Simulation summary

Within MACE-MPA-0 (machine-learned potential), the (0 1 0) surface plane of TaNbO$_5$ (P2$_1$/m) (7.7 Å film) is found to have a surface energy per unit area of 0.60 J/m².

The (0 0 1) surface plane of face-centered cubic Ir (21.1 Å film) was studied in vdW-DF-C09 (remark: doubtful: it includes the strain energy of another functional's geometry), where its surface energy per unit area equals 3.92 J/m².

The (11-20) surface of Ni2SbTe2 (P63/mmc) (3.9 Å film) was studied in GGA-PBEsol, where its average DOS within approximately ±0.4 eV of the Fermi level equals 0.599 states/eV per atom.

Within GGA-PBE, InGa3Al2As4N2 (Cm) is found to have a formation energy of -0.28 eV/atom.

Within HSE06+D3(BJ), In substituting for Ga (4-fold site) in inverse spinel MgGa2O4 (Imma) (1 in 16) is found to have a calculated largest eigenvalue gap in the neighborhood of the Fermi level of 4.395 eV and a calculated E$_{gap}$ (HOMO-LUMO) of 4.395 eV.

Within GGA-PBEsol, Sn on the Ga site (Sn$_\text{Ga}$) (site 2 of 2) in Ga$_3$AlAs$_4$ (P-4m2) (under +1% of biaxial strain in the (001) plane, 8.33% Sn) is found to have an a-axis lattice constant of 4.066 Å, a mean dopant–neighbour distance over the 4 closest atoms of 2.631 Å and a volume change per atom of 1.476 %.

The (111) surface of L12 Ag3Mg (Pm-3m) (4.8 Å film) was studied in GGA-PBE (remark: doubtful: the k-mesh, or the interpolation on it, may be too coarse), where its vacuum work function equals 4.25 eV.

Within r2SCAN meta-GGA, the neutral Sn vacancy (V$_\text{Sn}$) in Ba$_2$ZrSnO$_6$ (Fm-3m) (40-atom cell, from the pure elements) is found to have an E$_f$ of 12.01 eV.

Within GGA-PBEsol, TiNbCN (P4/mmm) is found to have a frequency of the lowest Γ-point optical mode (negative values denote imaginary frequencies) of 235.1 cm⁻¹.

Within HSE06 hybrid DFT, a neutral Mn vacancy (site 1 of 3) in Mn5O8 (C2/m) (26-atom cell) (remark: doubtful: this method may have relaxed the cell to another structure than the given one) is found to have a calculated largest eigenvalue gap in the neighborhood of the Fermi level of 1.570 eV, a calculated E$_{gap}$ (HOMO-LUMO) of 1.570 eV, a total spin moment m$_s$ of the cell of 5 μ_B and a largest single-site spin moment (m$_{max}$) of 3.929 μ_B.

ZrCl$_3$ (P6$_3$/mcm) was studied in PBE+D3(BJ) (remark: doubtful), where its average DOS within approximately ±0.4 eV of the Fermi level equals 0.274 states/eV per atom.

Within PET-OMat-S (machine-learned potential), CoAl6 (Immm) is found to have a Hill shear modulus of 34.85 GPa, a Young's modulus (Voigt–Reuss–Hill average) of 93.16 GPa, a Poisson's ratio (Hill) of 0.337, a longitudinal sound velocity v$_l$ (polycrystalline) of 6.351 km/s, a v$_t$ (polycrystal) of 3.152 km/s and a Θ$_D$ (elastic) of 427.7 K.

Within GGA-PBEsol, SrMg2FeH8 (P-3m1) is found to have a mean atomic volume of 9.3 Å³/atom.

A neutral La vacancy in delafossite LaCuO2 (R-3m) (32-atom cell) was studied in GGA-PBEsol, where its mean radial shift ⟨Δr⟩ of the defect's first neighbours (negative if inward) equals 0.320 Å and its largest atomic shift in the host crystal equals 0.320 Å.

Within DFT-LDA, beta-Nb$_2$N is found to have an average DOS within approximately ±0.4 eV of the Fermi level of 0.419 states/eV per atom.

Within SevenNet-0 (machine-learned potential), neutral antisite Mo on the Nb sublattice (Mo$_\text{Nb}$) in NbMo$_2$ (P-3m1) (27-atom cell, Mo-rich) is found to have an E$_f$ of -0.07 eV.

zinc blende CdSe was studied in PBE0@PBE, where its calculated band-gap energy equals 2.01 eV. As measured, it has a band gap of 1.7 eV (zincblende, 300 K).

The (0 1 0) surface plane of CdZnO$_2$ (Pmn2$_1$) (18.3 Å film) was studied in r2SCAN meta-GGA, where its vacuum work function equals 5.53 eV.

Within PBE+D3(BJ), wurtzite AlN is found to have a mean atomic volume of 10.5 Å³/atom. When it is measured, the volume is 10.43 Å³/atom (diffraction).

An atomically thin sheet of tetragonal FeTe (3 layers) was studied in DFT-LDA, where its vacuum work function equals 4.54 eV. In the lab, FeTe (P4/nmm) shows a work function of 4.43 eV (film, 10 layers, (001) face, UPS).

Within DFT-LDA, Na$_2$PtH$_6$ (Fm-3m) is found to have a formation energy of -0.49 eV/atom.

Cd$_6$Zn$_3$HgSe$_2$Te$_8$ (C2) was studied in Stillinger-Weber (force field), where its Hill shear modulus equals 20.99 GPa, its Young's modulus (Voigt–Reuss–Hill average) equals 54.88 GPa, its frequency of the highest optical mode at Γ in the computed cell equals 262.2 cm⁻¹, its ΔH$_{mix}$ relative to Cd$_3$Hg$_2$SeTe$_4$ (I-4m2) and Cd$_3$Zn$_2$SeTe$_4$ (I-4m2) equals 0.809 meV per atom, its Poisson's ratio (Hill) equals 0.308 and its longitudinal sound velocity v$_l$ (polycrystalline) equals 3.535 km/s.

2H-BaMnO$_3$ (P6$_3$/mmc) was studied in GGA-PBEsol, where its mean atomic volume equals 13.3 Å³/atom. Measurements on BaMnO3 (P63/mmc) find a volume of 13.54 Å³/atom (diffraction).

Within PBE0@PBE, As on the N site (As$_\text{N}$) in zinc blende GaN (F-43m) (1 in 27) is found to have a calculated largest eigenvalue gap in the neighborhood of the Fermi level of 2.822 eV and a calculated E$_{gap}$ (HOMO-LUMO) of 2.822 eV. Experimentally, undoped GaN (zincblende, F-43m) has a band gap of 3.3 eV (0 K).